Compound  Space group  Case  Functional  Remark  Result  measured
RbCoAsO4  Pna21, No. 33  -  PBE+U  -  lattice constant a 9.037 Å; lattice constant b 9.497 Å; cell length c 5.724 Å  -
intermetallic Dy7Eu4Ni4In9  Cmmm, No. 65  -  PBE+U  -  lattice constant a 14.92 Å; lattice constant b 22.13 Å; cell length c 3.627 Å  -
ScCu2InO4 (scandium copper indium oxide)  P2/m, No. 10  -  DFT-PBE  -  lattice constant a 5.747 Å; lattice constant b 3.303 Å; cell length c 6.085 Å; crystal density 5.303 g cm⁻³; average distance from each atom to its closest neighbor 1.929 Å; cell angle beta (conventional cell) 108.0 °  -
MgCd2Zn3O6 (magnesium cadmium zinc oxide)  Cm, No. 8  ε_[001] = -3%, uniaxial  DFT-PBEsol  -  lattice constant a 12.53 Å; lattice constant b 3.365 Å; cell length c 7.745 Å; crystal density 5.700 g cm⁻³; average distance from each atom to its closest neighbor 2.002 Å; minimum first-shell distance around Cd 2.150 Å  -
Y2Ni3P5 (yttrium nickel phosphide)  Ibam, No. 72  -  DFT-PBE  -  lattice constant a 9.021 Å; lattice constant b 10.90 Å; cell length c 6.132 Å  -
Sr2GaTaO6  I4/m  -1% biaxial strain in the (001) plane  DFT-PBE  -  lattice constant a 5.563 Å; cell length c 8.102 Å; crystal density 6.913 g cm⁻³; average distance from each atom to its closest neighbor 2.119 Å; minimum first-shell distance around O 1.985 Å; first-shell O bond distance (max.) 2.047 Å  unstrained Sr2GaTaO6 (I4/m): a = 5.575, c = 7.895 Å (295 K, neutron powder diffraction)
ScF3  R-3c  -  DFT-r2SCAN  doubtful  lattice constant a 5.689 Å  -
TiNbO4 (titanium niobium oxide)  Cmmm, No. 65  ε_[001] = +3%, uniaxial  DFT-PBE  -  lattice constant a 6.632 Å; lattice constant b 6.740 Å; cell length c 3.077 Å; crystal density 4.944 g cm⁻³; average distance from each atom to its closest neighbor 2.015 Å; minimum first-shell distance around O 2.010 Å  -
ordered Ta0.5Nb0.5As0.5P0.5  Pc, No. 7  -  DFT-PBE  -  lattice constant a 4.824 Å; lattice constant b 4.816 Å; cell length c 6.264 Å; crystal density 9.386 g cm⁻³; average distance from each atom to its closest neighbor 2.565 Å; cell angle beta (conventional cell) 112.6 °  -
BNbSi2  R3m, No. 160  under an applied pressure of 8 GPa  DFT-PBE  -  lattice constant a 3.092 Å; cell length c 19.21 Å; crystal density 5.006 g cm⁻³; average distance from each atom to its closest neighbor 2.263 Å; average nearest-neighbor distance at the 3-coordinate Nb site 2.289 Å  -
GaB3N3P  Pmm2, No. 25  under an applied pressure of 2 GPa  rev-vdW-DF2  -  lattice constant a 2.806 Å; lattice constant b 6.277 Å; cell length c 5.060 Å; crystal density 3.263 g cm⁻³; average distance from each atom to its closest neighbor 1.549 Å; minimum first-shell distance around P 1.778 Å  -
Ge2VSbTe5  P3m1, No. 156  -0.75% equibiaxial strain in (0001)  rev-vdW-DF2  -  lattice constant a 4.129 Å; cell length c 16.78 Å; crystal density 6.409 g cm⁻³; average distance from each atom to its closest neighbor 2.867 Å; minimum first-shell distance around V 2.758 Å; first-shell V bond distance (max.) 2.849 Å  -